DFT results

With LDA, we obtain for orthorhombic Ti₃ZrO₈ (Cmmm, orthorhombic) a cell volume per atom of 11 Å^3/atom.
Calculations on 6H-CdI₂ (P3̄m1, trigonal) ((0001) in-plane biaxial strain of +1.5%) with PBE+D3(BJ) yield a cell volume per atom of 36 Å^3/atom. In the lab, unstrained CdI2 (P3m1) shows a volume of 35.48 Å³/atom (diffraction).
With PBEsol, we obtain for rhombohedral AlGaIn₂P₄ (R3m, rhombohedral) (P = 2 GPa) a cell volume per atom of 22 Å^3/atom.
Calculations on orthorhombic PtTiSi (Pnma, orthorhombic) ((010) in-plane biaxial strain of +2%) with PBEsol yield a cell volume per atom of 15 Å^3/atom.